DFT results

[DFT (PBE)] InGaZnO4 in R3m, (11-20) surface, 6.6 Å film: VBM depth below vacuum = 6.38 eV
[DFT (PBEsol)] AlCu, (110) thin film, thickness of about 8 Å, with substitution of the outermost Al by Ni: work function = 4.66 eV
[MACE-MPA-0+D3(BJ) (machine-learned potential)] In5P2As3 in R3m (remark: without LO-TO splitting): top zone-centre optical mode = 328 cm⁻¹
[vdW-DF2] InGaSbAs in R3m, (11-20) surface plane, 8.6 Å thin film: VBM depth below vacuum = 4.80 eV
[HSE06 hybrid DFT] ordered Zr0.5Ti0.5O2 in C2/m: calculated lowest direct bandgap = 4.487 eV [experimental value: Zr0.5Ti0.5O2 (alloy, Pbcn): band gap 3.65 eV (diffuse reflectance at room temperature)]
[r2SCAN meta-GGA] Ge2Si5C in I-4, neutral interstitial lithium (Li_i), 32-atom simulation cell, with respect to the elemental phases: formation enthalpy = 0.57 eV
[r2SCAN meta-GGA] GeSi5 in P2/m, boron substitutional on silicon (BSi) (site 5 of 5), 10% B-doped: calculated largest spacing between adjacent energy levels near the Fermi level = 0.495 eV, calculated energy gap between occupied and unoccupied states = 0.000 eV
[PW91] Si6CN7 in P3, large pair separation (remark: doubtful: the moment doesn't fit the electron count, so bands are partly filled on this k-mesh): total magnetization of the cell = 1.5 μB, maximum local spin moment = 0.585 μB
[PET-OMat-S (machine-learned potential)] Ga2Al4As3Sb3 in Pm: bulk elastic modulus = 54 GPa
[RPBE+D3] wurtzite ZnO in P63mc (remark: doubtful: it includes the strain energy of another functional's geometry): enthalpy of formation = -1.37 eV atom⁻¹ [experimental value: formation enthalpy -83.17 kcal/mol (powder, 298 K, inactive, BET 0.5 m2/g)]
[PBE0@PBE] SnGeS2Se2 in Pm, sheet, 1 layer: calculated lowest direct bandgap = 1.726 eV
[DFT (PBEsol)] Ni4CuAgTe8 in F-43m: electronic DOS in a window of about ±0.4 eV centered on the Fermi energy = 0.626 states/eV per atom, ΔH_mix relative to Ni2AgTe4 (Fd-3m) and Ni2CuTe4 (Fd-3m) = 5.597 meV atom⁻¹
[PBE+D3(BJ)] Bi2TeSe in P3m1, S substituting for Se (site 1 of 3), 1 in 9 (remark: doubtful): energy of substitution = -0.03 eV
[r2SCAN meta-GGA] InAl3AsPSb2 in Pmm2, neutral In-on-P antisite, 32-atom cell: mean radial shift ⟨Δr⟩ of the defect's first neighbours (negative if inward) = 0.203 Å, max. displacement of host atoms = 0.340 Å
[AM05] MnHg2S3 in I-4m2, thallium substitutional on mercury (TlHg), 1/8 substitution (remark: doubtful: it includes the strain energy of another functional's geometry): energy of substitution = 0.50 eV
[r2SCAN+D3(BJ)] BiSbSeTe2 in Cm, neutral Sb vacancy (site 1 of 2), 30-atom cell, from the pure elements: formation enthalpy = 1.80 eV
[DFT (PBE)] K4AgAuSb2 in C2/m: calculated band gap Eg = 1.08 eV
[MACE-MPA-0 (machine-learned potential)] ordered PtGe0.5Si0.5 in Pmn2_1: volume = 16.0 Å^3/atom
[rSCAN] Al2O3 in R-3, (11-20) surface plane, 9.6 Å thin film: VBM depth below vacuum = 7.72 eV
[DFT (PBE)] InCu3O2 in P2, (100) surface plane, 13.7 Å thin film (remark: doubtful): distance between the top and bottom atomic planes of the slab = 12.17 Å
[PET-OMat-S (machine-learned potential)] ordered Hf0.75Zr0.25O2 in Amm2, scandium substitutional on hafnium (ScHf) (site 1 of 2), 1/6 substitution: energy of substitution = 2.78 eV
[RPBE] Au2In3Sn in R3m, neutral vacancy on the indium sublattice (VIn) (site 3 of 3), 24-atom simulation cell, with respect to the elemental phases (remark: doubtful: it includes the strain energy of another functional's geometry): formation enthalpy = 0.39 eV
[DFT (PBEsol)] YSc2InN4 in I4/mmm: average electron effective mass = 0.30 mₑ
[DFT (PBEsol)] HfZrNb2W2 in Pmma (remark: doubtful): electronic DOS in a window of about ±0.4 eV centered on the Fermi energy = 0.890 states/eV per atom